Computed values

Within DFT (LDA), SrPbCl4 (space group R-3m) (1 + 1 superlattice) is found to have a shear modulus (VRH average) of 14.90 GPa, a VRH Young's modulus of 40.57 GPa, a Voigt-Reuss-Hill Poisson ratio ν_VRH of 0.361, an aggregate compressional wave velocity V_P of 3.890 km/s, a S-wave velocity of the polycrystalline material of 1.814 km/s and an elastic-constant Debye temperature T_D of 203.5 K.

Al1 Cl1 O1 (space group Pmmn) was studied in SevenNet-0+D3(BJ) (machine-learned potential), where its cell volume per atom equals 14.8 Å³/atom. Measurements on Al1 Cl1 O1 (Pmmn) find a volume of 16.71 Å³/atom (diffraction).

Bi2 O7 Sn2 (space group C2/m) was studied in DFT (r2SCAN), where its calculated band gap equals 2.05 eV. In experiments on Bi2 O7 Sn2 (phase not stated), the optical gap is 2.79 eV (powder, direct-transition Tauc plot, UV-vis diffuse reflectance).

Br2 Ca1 Cl4 Sb1 Tl1 (space group C2) was studied in HSE06+BSE, where its lowest direct exciton binding energy equals 0.822 eV, its first bright exciton energy E_X equals 3.031 eV and its refractive index at λ = 589 nm from the Bethe–Salpeter equation equals 2.299.

Ge2 Ru2 Sr1 Y1 (space group P4mm) was studied in hybrid DFT (HSE06), where its DOS near E_F (about ±0.2 eV) equals 0.525 states/eV per atom.

S5 Te1 Zn6 (space group P3m1) was studied in DFT-PBEsol, where its bulk modulus B_0 equals 71 GPa.

Within DFT (r2SCAN), Hf1 O8 Sr1 V2 (space group P-3m1) is found to have a formation energy of -3.07 eV atom⁻¹.

Within DFT-PBEsol, Mn3 Pb1 (space group Fm-3m) (using the Mn3Ge cell parameters) (remark: doubtful) is found to have a DOS near E_F (about ±0.2 eV) of 0.768 states/eV per atom, a mean Fermi speed of 2.140 10⁵ m/s, a spin polarisation in the vicinity of the Fermi level of 70.26 % and a maximum site-projected spin moment of 2.422 Bohr magnetons.

As4 Ti1 V3 Zr4 (space group C2/m) was studied in PET-MAD-S 1.6 (machine-learned potential), where its S-wave velocity of the polycrystalline material equals 3.054 km/s and its elastic-constant Debye temperature T_D equals 394.0 K.

Cu2 La1 Lu1 O2 Se2 (space group P4mm) (+1% (100) biaxial strain) was studied in DFT (r2SCAN), where its cell volume per atom equals 17.2 Å³/atom.

Within AM05, Ag2 Ge4 Pd1 Pt1 Sr2 (space group C222) is found to have a DOS near E_F (about ±0.4 eV) of 0.461 states/eV per atom.

Within DFT-PBEsol, MgGeN2 (space group P63/mmc) (remark: doubtful: the gap is so narrow that the bands may be inverted) is found to have a hole effective mass (harmonic mean over directions) of 1.072 m_e.

Ba2 Li1 (space group I4/mcm) was studied in hybrid DFT (HSE06), where its calculated band gap equals 0.00 eV.

Mo1 Nb1 V4 (space group F-43m) was studied in rev-vdW-DF2 (remark: doubtful: the average over energy may be far from the value at the Fermi level itself, and can even change the other way), where its DOS near E_F (about ±0.2 eV) equals 0.676 states/eV per atom.

Au1 Bi3 Pt1 (space group P21/m) was studied in PET-OMat-S (machine-learned potential) (remark: without LO-TO splitting), where its maximum zone-center phonon frequency (no LO-TO splitting) equals 126 1/cm.

Within HSE06+D3(BJ), Br1 Cl1 Ta1 (space group P3m1) (remark: doubtful: the cells may be in different spin or electronic states, so their differences needn't come from the stated change) is found to have a cell volume per atom of 19.5 Å³/atom.